Computed values

compound & space group & system & functional & remark & result & experimental value \\
\hline
BaPtIrSi$_2$ & I$\bar{4}$m2 & cell parameters taken from BaPtIrGe$_2$ & PBEsol & - & density of states within about 0.2 eV of the Fermi level 0.476 states/eV per atom & - \\
SrMg$_2$Zn$_2$ & I4/mmm & - & HSE06 & - & calculated band gap 0.00 eV & - \\
TaMoSi3C5 & P3m1 & - & PET-OMat-S (machine-learned potential) & - & volume 11.7 Å³/atom & - \\
Sc$_3$VFe$_4$ & R$\bar{3}$m & - & PBEsol & - & formation energy -0.12 eV/atom & - \\
Lu$_3$Rh$_2$Pt & P4/mmm & - & r2SCAN & - & density 13.53 g/cm³; mean distance to the nearest neighbour 2.904 Å; lattice constant a 3.353 Å; lattice constant c 10.10 Å; mean distance from the Lu site to its 8 nearest neighbours 2.908 Å & - \\
CoPt & R$\bar{3}$m & 10 GPa & r2SCAN & - & volume 12.9 Å³/atom & CoPt (P4/mmm) at ambient pressure: volume = 13.34 Å³/atom (diffraction) \\
Ge$_7$Si & P$\bar{4}$m2 & +1% uniaxial deformation along [100] & PBEsol & - & lowest optical phonon at the zone centre (negative if imaginary) 67.05 cm⁻¹ & - \\
Ag$_2$Cu$_2$O$_3$ & I4$_1$/amd & 9 GPa & r2SCAN & - & spin polarisation near the Fermi level 10.06 % & - \\
MnAl$_6$Sn$_2$ & P$\bar{6}$2m & - & r2SCAN & - & volume 18.4 Å³/atom & - \\
Ba$_5$Bi$_2$O$_2$ & P4/mmm & - & LDA & doubtful: it includes the strain energy of another functional's geometry & formation energy -1.79 eV/atom & - \\
W$_4$Ir$_2$PtAg & Pmm2 & (001)-plane biaxial strain: +1%, cell clamped out of plane & PBEsol & - & density of states within about 0.2 eV of the Fermi level 0.542 states/eV per atom; energy relative to the unstrained cell 6.894 meV/atom; mean in-plane stress, positive in tension 7.407 GPa & - \\
C$_6$H$_4$N$_2$O & P2$_1$/c & 2 GPa & r2SCAN+D4 & doubtful & hole mass (harmonic mean over directions) 3.457 m_e & - \\
Al$_4$N$_2$AsSb & P$\bar{4}$m2 & - & r2SCAN & - & extinction coefficient at 589 nm 0.908; refractive index at 193 nm 2.101; extinction coefficient at 193 nm 2.181 & - \\
trigonal IrCoCu₂Al₆ & No. 156 & - & PET-OMat-S (machine-learned potential) & - & elastic constant C44 71.13 GPa; Poisson's ratio (Hill average) 0.256; longitudinal speed of sound in a polycrystal 6.080 km/s; transverse speed of sound in a polycrystal 3.480 km/s; elastic Debye temperature 467.9 K & - \\
CaGeTe$_2$ & P4/mmm & - & vdW-DF-cx & - & volume 29.5 Å³/atom & - \\
Co$_8$RuIr & P3m1 & - & SevenNet-0 (machine-learned potential) & without LO-TO splitting & highest zone-center phonon 302 cm-1 & - \\